ZrO2 [P42/nmc] (+2% uniaxial strain along [100]) was studied in DFT (PBEsol), where its calculated E<sub>gap</sub> equals 3.89 eV. Experiment gives unstrained ZrO2 (tetragonal, P42/nmc) a band gap of 5.8 eV.
alpha-lead dioxide [Pbcn] ([001], [100] shear strain component = +2.4%) was studied in mBJ (remark: doubtful: so small a gap may close between the k-points), where its calculated E<sub>gap</sub> equals 0.08 eV. When unstrained PbO2 (β, P42/mnm) is measured, the optical gap is 1.7 eV.
HfZr2Ti3Nb3Ga3 [Cmm2] was studied in LAK, where its calculated E<sub>gap</sub> equals 0.00 eV.
the Mg-Y-Au-Zn compound MgYAu<sub>2</sub>Zn<sub>2</sub> [P-3m1] was studied in HSE12s, where its calculated E<sub>gap</sub> equals 0.00 eV.
Within GW (G0W0@PBE), ordered TlCd<sub>0.5</sub>Zn<sub>0.5</sub>F<sub>3</sub> [Fm-3m] is found to have a calculated E<sub>gap</sub> of 6.29 eV.
Within WC, sodium zinc arsenide (NaZnAs) [P6<sub>3</sub>/mmc] is found to have a calculated E<sub>gap</sub> of 0.41 eV.
Within hybrid DFT (HSE06), the Mg-Y-In-Cu compound MgYInCu [F-43m] is found to have a calculated E<sub>gap</sub> of 0.00 eV.
Within hybrid DFT (HSE06), In<sub>6</sub>P<sub>4</sub>SbAs [Cm] ((010) biaxial strain, ε = -1.5%) is found to have a calculated E<sub>gap</sub> of 0.63 eV.
KBiW2O8 [I-4] (on the lattice of AgBiW2O8) was studied in hybrid DFT (HSE06), where its calculated E<sub>gap</sub> equals 4.18 eV.
the Hf-Pd-Ag compound Hf<sub>2</sub>Pd<sub>3</sub>Ag [P4mm] (under uniaxial strain of +0.5% in the [001] direction) was studied in hybrid DFT (HSE06), where its calculated E<sub>gap</sub> equals 0.00 eV.
Within DFT (r2SCAN), the Ta-Rh-Au compound Ta<sub>2</sub>RhAu [P4/mmm] is found to have a calculated E<sub>gap</sub> of 0.00 eV.
HfSeH<sub>2</sub> [R-3m] ((0001) biaxial strain, ε = -2%) was studied in rVV10, where its calculated E<sub>gap</sub> equals 0.56 eV.
Within hybrid DFT (HSE06), ordered In<sub>0.2</sub>Ga<sub>0.8</sub>Sb<sub>0.2</sub>P<sub>0.8</sub> [Cm] is found to have a calculated E<sub>gap</sub> of 1.32 eV.
ordered ZnS<sub>0.2</sub>Se<sub>0.4</sub>Te<sub>0.4</sub> [I4mm] was studied in HSE12, where its calculated E<sub>gap</sub> equals 0.00 eV.
Within hybrid DFT (HSE06), the Zr-W-Pt compound Zr<sub>6</sub>WPt [I4/mmm] (at 3 gigapascals) is found to have a calculated E<sub>gap</sub> of 0.00 eV.
zincblende zinc selenide (under uniaxial strain of +1.5% in the [111] direction) was studied in DSH, where its calculated E<sub>gap</sub> equals 2.74 eV. Measurements on unstrained ZnSe (zincblende, F-43m) find a band gap of 2.7 eV (298 K).
CsAu2PSe4 [I222] (at 1.5 GPa) was studied in evGW0@r2SCAN, where its calculated E<sub>gap</sub> equals 2.57 eV.
MgCdSSe [P63mc] was studied in hybrid DFT (HSE06), where its calculated E<sub>gap</sub> equals 2.32 eV.
fluorite-type SrCl2 [Fm-3m] was studied in hybrid DFT (HSE06), where its calculated E<sub>gap</sub> equals 6.58 eV. Experimentally, it has a band gap of 7.5 eV (Cl K and L2).
TiNbGaAl [Pmmm] was studied in WC, where its calculated E<sub>gap</sub> equals 0.00 eV.
Within r2SCAN+SOC, CsK2F3 [P-3m1] is found to have a calculated E<sub>gap</sub> of 6.62 eV.
potassium calcium yttrium fluoride (KCaYF<sub>6</sub>) [P-6] was studied in DFT (PBEsol), where its calculated E<sub>gap</sub> equals 7.34 eV.
SrBaRbO<sub>6</sub>I [R3] was studied in CAM-B3LYP, where its calculated E<sub>gap</sub> equals 7.03 eV.
Within hybrid DFT (HSE06), Na2HgSiS4 [I-42m] (on the lattice of Ag2HgSiS4) is found to have a calculated E<sub>gap</sub> of 2.47 eV.